Mg3TaIr4 (P4/mmm, tetragonal); DFT-r2SCAN; highest zone-centre vibrational wavenumber excluding the longitudinal-optical (LO) shift: 368 1/cm; lowest optic-mode frequency ω_opt,min: 104 1/cm; root mean square phonon frequency ω_rms: 226 1/cm
cobalt dititanate (Cmcm, orthorhombic); r²SCAN+U; highest zone-centre vibrational wavenumber excluding the longitudinal-optical (LO) shift: 776 1/cm
Na2C2O4 (P21/c); r²SCAN+rVV10; highest zone-centre vibrational wavenumber excluding the longitudinal-optical (LO) shift: 1659 1/cm; Raman scattering efficiency of the strongest peak in the 120–400 cm⁻¹ range: 22.1 10⁻⁹ per cm and steradian; integrated intensity of the strongest Raman peak between 120 and 400 cm⁻¹ relative to the whole spectrum: 13 %; total Raman scattering efficiency in the 120–400 cm⁻¹ range (excluding LO modes): 61.8 10⁻⁹ per cm and steradian [measured: highest zone-centre phonon = 1643 cm⁻¹ (Raman microprobe)]
YGe3 (Cmcm); DFT-r2SCAN; highest zone-centre vibrational wavenumber excluding the longitudinal-optical (LO) shift: 257 1/cm; lowest optic-mode frequency ω_opt,min: 56 1/cm; vibrational frequency of yttrium moving in phase with its own copies: 146.8 1/cm